Ca2SiB2O7 in P-42_1m, tetragonal | an estimate of Ce³⁺'s light (r2SCAN+U ΔSCF and a learned potential's force constants) | estimated Stokes shift of Ce³⁺: 0.10 eV | estimated width of each of Ce³⁺'s two emission bands at 300 K: 138 meV
SnInCuS4 in P4_322, tetragonal | r2SCAN+rVV10 | net moment: 0.00 μB per atom
K3SbTe3 in P2_13, cubic, neutral Te vacancy (V(Te)), Te-rich limit | r2SCAN+rVV10 | defect formation energy: 1.90 eV
Si6O11(C4H10N2)(OH)2 in C2/c, monoclinic | DFT-HSE06 | volume: 11.9 Å³ per atom [measured: volume 10.09 Å³/atom (diffraction)]
TaAlN2 in P6_3/mmc, hexagonal | DFT-r2SCAN | density: 10.40 g/cm³ | energy above competing phases: 114 meV/atom | cohesive energy: 6.66 eV/atom
EuCaN2 in C2/m, monoclinic | r2SCAN+rVV10 | energy of formation: -1.02 eV per atom
dibarium titanate (Ba2TiO4) in P2_1/c, monoclinic | DD-r2SCANH with spin-orbit coupling | excess of the least direct gap over the band gap by DD-r2SCANH: 0.13 eV
GaCd2CuTe4 in I-42m, tetragonal, neutral Cu vacancy (V(Cu)), Cu-rich limit | DFT-r2SCAN | defect formation energy: 0.41 eV
In4Pt4Y in P4_2/nmc, tetragonal | DFT-r2SCAN | energy of formation: -0.59 eV per atom
Ga15FeCu16Se24S8 in P1, triclinic | DFT-r2SCAN | net moment: 0.00 μB per atom
PdBa3Sb2 in Pnma, orthorhombic | r2SCAN+rVV10 | shear modulus: 18 GPa | Young's modulus: 46 GPa
TiPb3O5 in P2_1, monoclinic, In atom occupying a Ti lattice site (In(Ti)) | the study of a defect (r2SCAN, along one configuration coordinate) | width of the defect's emission band at half its height, at 300 K: 0.56 eV | defect's Huang-Rhys factor: 15.8
HgCuAgSiSe4 in I-4, tetragonal, Ga atom occupying a Si lattice site (Ga(Si)) | r2SCAN, against HSE06's band edges | defect's acceptor level, above the valence-band top: 0.08 eV | defect's deepest level, from the nearer band edge: 0.08 eV
CdHg2Te3 in Cc, monoclinic, (33-1) slab | r2SCAN+rVV10 | surface energy: 0.30 J/m²
tungsten(IV) selenide (WSe2) in P6_3/mmc, hexagonal, (0001) slab | HSE06, as a correction to r2SCAN+rVV10 | ionisation energy by HSE06: 4.97 eV | electron affinity by HSE06 at the most stable face: 3.75 eV [measured: ionisation energy 5.3 eV ((0001) face, photoemission); WSe2 (P63/mmc): electron affinity 4 eV (n-type)]
AlIn7P8 in F-43m, cubic | r2SCAN+rVV10 | elongation of the equilibrium shape: 1 | flatness of the equilibrium shape: 1 | share of the equilibrium shape on its main form of face: 91 % | mean surface energy of the equilibrium shape: 0.89 J/m² | formation energy of a 5 nm particle: -0.210 eV per atom | sphericity of the equilibrium shape: 0.924
dolomite-type SrSnB2O6 | an optimally tuned hybrid (PBE-based, with a spin-orbit correction) | calculated excess of the least direct gap over the band gap, by the optimally tuned hybrid: 0.51 eV
Sc5Zr3N8 in R-3m | r2SCAN+rVV10 | net moment: 0.00 μB per atom
SrP3 in C2/m | DFT-r2SCAN | volume: 22.6 Å³ per atom
Sr4Sn11TaO16 in P1 | DFT-r2SCAN | largest atomic moment: 0.16 μB | magnetisation: 0.00 T | lead of parallel spins over the best other order: -2.7 meV per magnetic atom
AlGa2InO6 in Cm, monoclinic | r2SCAN+rVV10 | bulk modulus: 170 GPa
LaSb3Se6 in P21/m | DFT-HSE06 | energy of formation: -0.72 eV per atom
Ti3ZnN2 in P6_3/mmc, hexagonal, (10-10) slab | DFT-r2SCAN | adsorption energy of whole H2O in r2SCAN: -0.89 eV
AlGa7Sb8 in F-43m, cubic | a search for surface states (r2SCAN) (remark: a narrow gap among heavy atoms, without spin-orbit coupling) | calculated reach of empty surface states into the gap: 0.00 eV | calculated reach of filled surface states into the gap: 0.00 eV | calculated part of the gap that surface states fill: 0.00 eV